compound & space group & system & method & remark & result & lab value \\
\hline
GeSi₃ & No. 156 & neutral vacancy on the Si sublattice (site 7 of 9), periodic cell with 48 atoms & r²SCAN+rVV10 & doubtful & total spin moment ms of the cell 0.219 μB; max. atomic spin moment ms 0.023 μB & - \\
SnGe & No. 8 & substitutional P impurity at the Ge site (site 1 of 5), 1 of 15 replaced & GGA-PBE & - & electronic density of states near the Fermi level (within about 0.4 eV) 0.211 states/eV per atom & - \\
AgCrSeTe & No. 8 & - & GGA-PBEsol & - & max. atomic spin moment ms 2.740 μB & - \\
IrNi3Si4 & Pm & neutral Si-on-Ir antisite, 32-atom cell & r2SCAN meta-GGA & - & electronic density of states near the Fermi level (within about 0.4 eV) 0.321 states/eV per atom & - \\
WRuO₄ & No. 65 & - & PET-OMAD-S (machine-learned potential) & - & cell volume per atom 10.8 Å³/atom & - \\
InGaN2 & P3m1 & neutral O interstitial, 36-atom cell & GGA-PBEsol & - & largest atomic shift in the host crystal 0.605 Å & - \\
rock-salt InN & Fm-3m & (001) surface, 11.6 Å film & r²SCAN+rVV10 & - & work function 4.35 eV & - \\
MgZnO₂ & No. 12 & - & r2SCAN meta-GGA & - & calculated largest energy gap near the Fermi level 2.745 eV; calculated energy gap between occupied and unoccupied states 2.745 eV & Mg0.5Zn0.5O (alloy): band gap 4.5 eV (film, metastable solid solution) \\
TiNbO₄ & No. 119 & (100)-oriented surface, 3.9-Å-thick slab & GGA-PBEsol & - & work function 3.98 eV & - \\
corundum-type indium sesquioxide & No. 167 & (0001)-oriented surface, 4.8-Å-thick slab & PBEsol+D3(BJ) & - & electron affinity χ 4.45 eV & In2O3 (Ia-3): electron affinity 4.5 eV \\
CaPd2As2 & I4/mmm & (100) surface, 6.5 Å film & revPBE & doubtful: it includes the strain energy of another functional's geometry & surface energy σ 0.75 J m⁻² & - \\
In₃GaSe₄ & No. 6 & - & HSE06 hybrid DFT & - & calculated band gap Eg 1.12 eV & - \\
AuYS₂ & No. 156 & - & r2SCAN meta-GGA & - & cell volume per atom 24.4 Å³/atom & - \\
TiTaSi2 & P-6m2 & - & GGA-PBEsol & - & electronic density of states near the Fermi level (within about 0.4 eV) 0.497 states/eV per atom & - \\
PbSiGe₂ & No. 115 & neutral native Pb interstitial, 32-atom supercell, referenced to the pure elements & GGA-PBEsol & doubtful: the cells may differ in a second way, such as a distortion that only some of them made, so their differences needn't come from the stated change & formation energy 1.20 eV & - \\
ZrSnS₂Te₂ & - & sheet & GGA-PBEsol & - & electronic density of states near the Fermi level (within about 0.4 eV) 0.294 states/eV per atom & - \\
Sn₃GeO₈ & No. 12 & - & rigid-ion Morse (force field) & - & cell volume per atom 11.3 Å³/atom & - \\
WMoTe₄ & No. 59 & sheet, 2-layer-thick film & optB88-vdW & - & ionization energy 4.26 eV & - \\
zinc tin antimonide & No. 115 & (001)-oriented surface, 14.1-Å-thick slab & PBE+D3(BJ) & doubtful: it includes the strain energy of another functional's geometry & surface energy σ 0.46 J m⁻² & - \\
Hf₂Se₃Te & No. 156 & neutral H interstitial, periodic cell with 24 atoms & PBE+D3(BJ) & - & largest atomic shift in the host crystal 0.153 Å & - \\
In₂AlP₂As & No. 156 & (112̄0)-oriented surface, 6.2-Å-thick slab & r²SCAN+D3(BJ) & - & ionization energy 5.53 eV & - \\
TiSSe & No. 186 & sheet, 3-layer-thick film & DFT-LDA & doubtful & work function 5.68 eV & - \\
Ti₂HfCN₂ & No. 139 & - & GGA-PBEsol & without LO-TO splitting & top zone-centre optical mode 650 cm^-1 & - \\
GeS2O6 & P21/c & - & HSE06@PBE & - & calculated band gap Eg 4.85 eV & - \\
LiC & Immm & P substituting for C, 1 in 16 & r2SCAN meta-GGA & - & unit-cell parameter a 3.625 Å; cell length b 4.896 Å; lattice parameter c 5.418 Å; average distance from the dopant atom to the nearest neighboring atom 1.623 Å; relative change in volume per atom 3.497 % & - \\
Co₂NiSi₆ & No. 71 & (110)-oriented surface, 6.1-Å-thick slab & DFT-LDA & - & calculated band gap Eg 0.00 eV & - \\
wurtzite cadmium selenide & No. 186 & (101̄0)-oriented surface, 7.6-Å-thick slab & GGA-PBE & - & ionization energy 5.72 eV & CdSe (wurtzite, P63mc): ionisation energy 6.62 eV (photothreshold) \\
willemite-II Si3N4 & I-43d & neutral N vacancy, 28-atom cell & GGA-PBEsol & - & total spin moment ms of the cell 0.999 μB; max. atomic spin moment ms 0.092 μB & - \\
MoSi₃C₄ & No. 156 & neutral vacancy on the Mo sublattice, periodic cell with 32 atoms & DFT-LDA & doubtful: the average over energy may be far from the value at the Fermi level itself, and can even change the other way & electronic density of states near the Fermi level (within about 0.4 eV) 0.230 states/eV per atom & - \\
cuprite (dicopper oxide) & - & (111)-oriented surface, 7.3-Å-thick slab & PBEsol+D3(BJ) & - & ionization energy 4.89 eV & ionisation energy 5.78 eV ((111) face, 90 K, 6 eV laser photoemission) \\
Ba₂MnMoO₆ & No. 225 & substitutional N impurity at the O site, 16.7% N substitution & GGA-PBEsol & - & total spin moment ms of the cell 3.944 μB; max. atomic spin moment ms 3.405 μB & - \\
ZB indium(III) arsenide & - & - & GGA-PBEsol & - & B0 56 GPa & bulk modulus 60 GPa (zincblende) \\